Simulation summary

CaCl2-type calcium dibromide, (0 0 1) face, 8.6 Å film
functional: optB86b-vdW
conduction band minimum below the vacuum level: 2.5 eV

tungsten(IV) telluride, nanosheet
functional: LDA
conduction band minimum below the vacuum level: 3.8 eV

InGaS2 (Pmn21), (1 0 0) face, 5.7 Å film
functional: r2SCAN
conduction band minimum below the vacuum level: 4.1 eV

α-germanium(II) sulfide, nanosheet, 1 layer
functional: LDA
remark: doubtful: it relaxed to a cell whose proportions differ from the given one's by over 8%
conduction band minimum below the vacuum level: 3.5 eV
measured: GeS (Pnma): electron affinity 4.11 eV (photoemission ionisation energy minus band gap)

In3Al2GaP3As3 (Cm), (010) surface, 12.3 Å film
functional: PBEsol
conduction band minimum below the vacuum level: 4.1 eV

Sr2Ca2Bi2O (Imm2), (1 0 0) face, 4.8 Å film
functional: PBEsol
conduction band minimum below the vacuum level: 2.0 eV

InGaSe2 (P3m1), nanosheet, 2 layers
functional: r2SCAN+D3(BJ)
conduction band minimum below the vacuum level: 4.5 eV

α-cristobalite germanium(IV) oxide, (0 0 1) face, 14.4 Å film
functional: PBE
conduction band minimum below the vacuum level: 5.8 eV

zinc-blende ZnTe, (1 1 0) face, 8.6 Å film
functional: PBEsol
conduction band minimum below the vacuum level: 3.3 eV
measured: ZnTe (cubic, F-43m): electron affinity 3.5 eV

Ga2Al2P3Cl3, (100)-oriented slab, about 10 Å thick (on the ordered crystal's own axes), with N for the outermost P
functional: PBEsol
conduction band minimum below the vacuum level: 4.4 eV

magnesium dioxide (R-3m), (11-20) face, 6.3 Å film
functional: PBE
conduction band minimum below the vacuum level: 2.3 eV

YInN2 (P4/nmm), (100) surface, 8.6 Å film
functional: rSCAN
conduction band minimum below the vacuum level: 3.8 eV